## MoRu<sub>9</sub> (space group P-6m2), (0001) in-plane biaxial strain of -0.5%
PBEsol results
mean atomic volume: 13.4 Å³ per atom

## ordered Mg<sub>0.5</sub>Zn<sub>0.5</sub>O (space group I4<sub>1</sub>/amd)
PBEsol results
mean atomic volume: 9.5 Å³ per atom

## ZrSi<sub>3</sub>O<sub>8</sub> (space group P2/m)
MACE-MPA-0 (machine-learned potential) results
mean atomic volume: 9.2 Å³ per atom

## fcc Ta
PET-OMAD-S (machine-learned potential) results
mean atomic volume: 18.2 Å³ per atom
experiment: Ta (P-421m): volume = 18.41 Å³/atom (diffraction)

## ordered ZnSe<sub>0.5</sub>Te<sub>0.5</sub> (space group P3m1), (10-10) in-plane biaxial strain of +2%
Stillinger-Weber (force field) results
mean atomic volume: 26.2 Å³ per atom

## YSc<sub>2</sub>In<sub>2</sub>N<sub>5</sub> (space group P1)
PBEsol results
mean atomic volume: 12.4 Å³ per atom

## Ga<sub>4</sub>ScAlN<sub>6</sub> (space group Cm), -3.6% uniaxial deformation along [001]
PBE results
mean atomic volume: 11.8 Å³ per atom

## B2 MgAg (space group Pm-3m), -1.5% uniaxial strain along [110]
PET-OMAD-S (machine-learned potential) results
mean atomic volume: 17.6 Å³ per atom
experiment: unstrained MgAg (Pm-3m): volume = 18.16 Å³/atom (diffraction)

## SnSi<sub>5</sub>Ge<sub>6</sub> (space group P3m1)
PBEsol results
mean atomic volume: 22.5 Å³ per atom

## BaPbTi<sub>2</sub>O<sub>6</sub> (space group Pmm2), (010) in-plane biaxial strain of +1.6%
PBE results
remark: doubtful: it relaxed to a cell whose proportions differ from the given one's by over 8%
mean atomic volume: 14.2 Å³ per atom

## CuZr (space group Cm)
PBEsol results
mean atomic volume: 16.9 Å³ per atom

## TaSi<sub>7</sub>C<sub>8</sub> (space group P3m1)
GFN1-xTB (tight binding) results
mean atomic volume: 11.6 Å³ per atom

## Cd<sub>2</sub>InGa<sub>3</sub>O<sub>8</sub> (space group R-3m)
PBEsol results
mean atomic volume: 12.1 Å³ per atom

## YGa<sub>3</sub> (space group Pm-3m)
r²SCAN results
mean atomic volume: 19.1 Å³ per atom

## Cs<sub>2</sub>TiF<sub>6</sub> (space group P-3m1)
PBEsol results
mean atomic volume: 18.2 Å³ per atom
experiment: volume = 18.59 Å³/atom (295 K, diffraction)

## ZrO2 (space group Pca21), at 7.5 GPa
r²SCAN results
mean atomic volume: 11.0 Å³ per atom
experiment: ZrO2 (Pca21) at ambient pressure: volume = 11.28 Å³/atom (diffraction)